Al$_3$PAs$_2$ in P3m1, +1% biaxial strain in the (0001) plane, other dimensions held
functional: PBEsol
static permittivity: 11

lithium orthogermanate in P$\bar{1}$
functional: PBEsol
density: 3.091 g/cm³
mean distance to the nearest neighbour: 1.849 Å
lattice constant a: 5.135 Å
lattice constant b: 5.162 Å
lattice constant c: 7.624 Å
mean distance from the Ge site to its 4 nearest neighbours: 1.768 Å

Ga$_3$B$_3$N$_4$As$_2$ in P3m1
functional: rev-vdW-DF2
density of states within about 0.4 eV of the Fermi level: 0.269 states/eV per atom

A15 V$_3$Ge, +3% uniaxial strain along [111]
functional: PET-OMAD-S (machine-learned potential)
volume: 13 Å³/atom
experimental value: unstrained V3Ge (Pm-3n): volume 13.55 Å³/atom (diffraction)

GeSSe, sheet
functional: LDA
mean in-plane Young's modulus of the sheet: 85.26 N/m

TlGaSSe in P$\bar{6}$m2
functional: PET-OMAD-S+D3(BJ) (machine-learned potential)
shear modulus (Hill average): 19.46 GPa
Young's modulus (Hill average): 49.60 GPa
elastic constant C11: 77.77 GPa
elastic constant C12: 26.49 GPa
elastic constant C13: 16.41 GPa
elastic constant C33: 60.36 GPa

ZrSi$_3$O$_8$ in Cmmm, on the lattice of GeSi3O8
functional: PET-OMat-S (machine-learned potential)
remark: without LO-TO splitting
top optical phonon: 1028 cm-1

YNbO4 in P-4m2
functional: PBEsol
hole mass (harmonic mean over directions): 1.366 m_e

W2CoNi in P4/mmm
functional: rSCAN
remark: not the ground state; doubtful
volume: 13 Å³/atom

Sn$_2$S$_3$Te in R$\bar{3}$m, -1% uniaxial strain along [11-20]
functional: HSE03
remark: doubtful: the step to a band edge, which was taken from another method's bands, may not hold here
calculated band gap: 0.4 eV

zinc-blende HfC in F-43m
functional: PET-MAD-S 1.6 (machine-learned potential)
bulk modulus: 148 GPa
experimental value: HfC (Fm-3m): bulk modulus 241 GPa (298 K)

Mg4GeSiO8 in P3m1, +3% biaxial strain in the (0001) plane, other dimensions held
functional: HSE06@PBE
calculated band gap: 5.3 eV

α-lithium nitride, +1% biaxial strain in the (0001) plane, other dimensions held
functional: PBEsol
mean electron mass: 0.31 m_e

Ti2NbCN2 in Imm2
functional: PET-MAD-S 1.6 (machine-learned potential)
remark: without LO-TO splitting
top optical phonon: 623 cm-1

Si$_2$GeO$_6$ in C222
functional: PBE
mean electron mass: 0.54 m_e

La$_2$YLuO$_6$ in Pm, -0.8% biaxial strain in the (100) plane
functional: PBE
lattice constant a: 6.012 Å
lattice constant b: 3.753 Å
lattice constant c: 6.598 Å
density: 7.112 g/cm³
mean distance to the nearest neighbour: 2.268 Å
shortest distance from Lu to its first shell of neighbours: 2.186 Å

TaWC2 in P-3m1
functional: PBEsol
remark: without LO-TO splitting
top optical phonon: 679 cm-1

NiAgCu$_2$ in I$\bar{4}$m2
functional: r2SCAN
volume: 13 Å³/atom

Sr$_2$BiTaO$_6$ in Pmm2
functional: r2SCAN
energy of formation: -2.6 eV/atom

Cd$_5$Se$_2$Te$_3$ in I$\bar{4}$m2
functional: AM05+U
volume: 32 Å³/atom

Al$_2$SeS in P$\bar{6}$m2
functional: PBE+D3(BJ)
hole mass (harmonic mean over directions): 0.513 m_e

CdRh2O4 in Fd-3m
functional: PBEsol
lowest optical phonon at the zone centre (negative if imaginary): 118.0 cm⁻¹
birefringence (extraordinary less ordinary index): 0.000

B1 lead telluride, +2.4% uniaxial strain along [001]
functional: r2SCAN
remark: without LO-TO splitting
top optical phonon: 30 cm-1
experimental value: unstrained PbTe (rock salt, Fm-3m): highest zone-centre phonon 18 cm⁻¹ (5 K, optical spectroscopy)

W$_5$Co in Cmmm, at 2.5 GPa
functional: PBEsol
calculated band gap: 0.0 eV

β-Li3PO4 in Pmn21, +1.6% uniaxial strain along [001]
functional: MACE-MPA-0 (machine-learned potential)
energy relative to the unstrained cell: 0.948 meV/atom
uniaxial stress, positive in tension: 1.861 GPa

Zr$_3$Mo$_3$Bi$_2$ in R32
functional: optB86b-vdW
remark: doubtful
density of states within about 0.2 eV of the Fermi level: 0.629 states/eV per atom

LiCuMn$_2$O$_4$ in P$\bar{1}$, -1.2% biaxial strain in the (001) plane
functional: PBE
lattice constant a: 3.195 Å
lattice constant b: 5.171 Å
lattice constant c: 5.851 Å
density: 4.316 g/cm³
mean distance to the nearest neighbour: 1.845 Å
shortest distance from Cu to its first shell of neighbours: 1.820 Å

Nb$_2$TiVO$_8$ in Cm, -2.4% biaxial strain in the (001) plane
functional: r2SCAN
net moment: 0.2 μB/atom

ScAl$_3$O$_6$ in R32, R32 order with 50% unlike pairs
functional: PBE
remark: doubtful: it includes the strain energy of another functional's geometry
energy of formation: -3.1 eV/atom

Ba2PbO4 in Pbam
functional: PBE0@PBE
calculated smallest direct gap: 3.549 eV

SRO in I4/mcm, -2.4% uniaxial strain along [100]
functional: AM05
density of states within about 0.2 eV of the Fermi level: 0.599 states/eV per atom
spin polarisation near the Fermi level: -14.49 %
largest spin moment on one atom: 1.032 μB
experimental value: SrRuO3 (Pnma): ordered moment 1.4 μB (for Ru, at a low temperature, by neutron diffraction, on a powder)

CsCl-type CsI in Pm-3m
functional: PBE
volume: 51 Å³/atom
experimental value: volume 47.62 Å³/atom (diffraction)